Calculated properties

Formula	Space group	expt.	Functional	Average volume per atom [Å³/atom]
orthorhombic ZnGeN2	-	volume = 11.40 Å³/atom (diffraction)	r2SCAN+rVV10	11.3
Ga1 Se1	P-3m1, #164	Ga1 Se1 (P63/mmc): volume = 24.13 Å³/atom (diffraction)	HSE06+D3	23.6
Ge1 P2 Te1 Zn2	I-4m2, #119	-	r2SCAN+rVV10	22.2
delafossite CuRhO2	R-3m, #166	volume = 11.71 Å³/atom (diffraction)	r2SCAN+U	11.7
antiperovskite Mn3CuN	Pm-3m, #221	-	r2SCAN meta-GGA	12.2
Ba3 In1 Lu2 O9 Y1	R3, #146	-	r2SCAN meta-GGA	16.1
Ge1 Sn3	I-42d, #122	-	r2SCAN meta-GGA	32.0
B12 Sc2 Ti3 Y1	P6mm, #183	-	r2SCAN meta-GGA	9.5